compound  space group  case  functional  remark  computed band gap [eV]  experiment
BaZnIn6  P4/mmm  -  LDA  -  0.0  -
Zr2Ag2ZnF14  C2/m  -  HSE06  -  1.0  -
ScPd2Ni  P4/mmm  AFM, alternating (110) planes  GGA-PBEsol  -  0.0  -
N  C2/c  -  rev-vdW-DF2  -  7.1  N2 (Pa-3): optical gap = 8.5 eV (film, 6 K, VUV absorption)
Mn3ZnGe2  P6/mmm  fixed Mn3SnGe2 cell  HSE06  -  0.0  -
YSc4AlN6  P2/m  -  HSE06  -  1.2  -
PtV2S6  C2/m  +1% uniaxial strain along [010]  r2SCAN+D3(BJ)  -  0.0  -
Ag2O3  Fdd2  -  M06-2X  -  5.0  -
Ba4Mg4AlGa3  I4mm  uniaxially strained by -1.5% along [110]  GGA-PBEsol  -  0.0  -
AlSb  P63/mmc  -  r²SCAN  -  0.0  AlSb (sphalerite, F-43m): band gap = 1.6 eV (298 K)
MnCo4In3  R-3m  -  HSE06  -  0.0  -
FePd7  Fm-3m  -  LDA  -  0.0  -
Fe2Ru9Cu  P4/mmm  -  PBEsol+SOC  -  0.0  -
SrPbBi4O8  Cm  fixed BaSrBi4O8 cell  HSE06+D3  doubtful: it relaxed to a cell whose proportions differ from the given one's by over 8%  3.1  -
Pd3Sn4  R-3m  -  WC  -  0.0  -
Zr4Ir4Si3Ge  Pm  uniaxially strained by -1.5% along [100]  HSE06  -  0.0  -
hcp Ar  P63/mmc  -  rVV10  -  8.3  Ar (solid, Fm-3m): band gap = 14.16 eV
BaNiCl6  R-3m  under 1 GPa  M06-SX  -  1.5  -
CaC2  P-1  -  HSE03  -  2.3  -
Ti3CoPd2Ge3  Amm2  +1% (001) biaxial strain  LDA  -  0.0  -
C7H13Cl2N  P212121  at 0.5 GPa  optB88-vdW  -  4.9  -
HfZr2Se6  P-31c  +2% (0001) biaxial strain  HSE12s  -  1.1  -
HfGe3O8  Cc  -  PBEsol0  -  5.1  -
Hf2ZrVO8  P-42m  -  GGA-PBEsol  -  0.0  -
BiSb6As  R3m  -  HSE06  -  0.0  -
CaMgMo2N6  P1  +2% (010) biaxial strain  LDA  -  0.4  -
MgGa6Al  P4/mmm  -  HSE06  -  0.0  -
Hg3ZnTe4  Fmm2  -  WC  doubtful: so small a gap may close between the k-points  0.1  -
Ba5BiAsO2  Cm  -  PBE0  -  2.3  -
CaSbS3  R-3  -  DD-RSH-CAM  -  3.0  -
CaLaAuGa  F-43m  -  HSE06  -  0.0  -
YSc4Ir5  P4/mmm  +0.8% (001) biaxial strain  BEEF-vdW  -  0.0  -